First-principles data

At the DFT-r2SCAN level, the Li-Pd compound LiPd7 (Fm-3m) shows a bulk modulus of 161 GPa.
According to r2SCAN+rVV10, defect stannite ZnGa2Se4 has a bulk modulus of 50 GPa. In the lab, it shows a bulk modulus of 47 GPa (defect stannite, powder, 300 K, high-pressure X-ray diffraction).
At the r2SCAN+U level, the molybdenum oxide Mo2O5 (Cccm) shows a stabilisation energy of non-collinear magnetic order with respect to the lowest-energy collinear order of 0.0 meV per magnetic atom, an energy lowering due to spin noncollinearity with the structure frozen of 0.0 meV per magnetic atom, a stabilisation energy of non-coplanar magnetic order with respect to the lowest-energy planar or collinear order of 0.0 meV per magnetic atom, an energy lowering from the trial's own spin structure to the most stable one found, whether collinear or non-collinear of 0.0 meV per magnetic atom, a net magnetic moment per magnetic atom with unconstrained spin directions of 0.00 μ_B and a magnetisation μ₀M with spins free to rotate of 0.00 T.
According to DFT-r2SCAN, the (131) face of copper manganese gallium selenide Cu3MnGa2Se6 (Fdd2) has a surface energy of 0.52 J m-2.
At the r2SCAN+rVV10 level, Mn3CoP3 (Pnma) (remark: the magnetic order is undecided) shows a net magnetization of 0.00 μ_B/atom.
According to DFT-r2SCAN, Heusler Fe2TiSb has a formation energy of -0.15 eV per atom.
According to r2SCAN+U, the nickel iron vanadium oxide NiFeVO5 (C2/c) has a formation energy of -1.86 eV per atom.
At the DFT-r2SCAN level, RbInGeCl6 (P21) shows a density ρ of 2.74 g cm⁻³, a decomposition energy (negative if stable) of 37 meV per atom and a cohesive energy E_c of 3.07 eV per atom.
According to r2SCAN+U, Fe2AlO4 spinel has a maximum on-site magnetic moment of 3.77 μ_B, a net magnetization of 0.00 T and an E(lowest non-FM order) − E(FM) of -4 meV per magnetic atom.
At the DFT-r2SCAN level, the calcium iridium oxide CaIr2O5 (P-1) shows a density ρ of 7.96 g cm⁻³ and a cohesive energy E_c of 5.26 eV per atom.
At the DFT-r2SCAN level, a V3W2B4C3(10-12) slab (P-6m2) shows a surface energy of 2.80 J m-2.
At the r2SCAN+rVV10 level, Ag2CuO(SeO3) (P21/m) shows an average volume per atom of 13.7 Å³ per atom.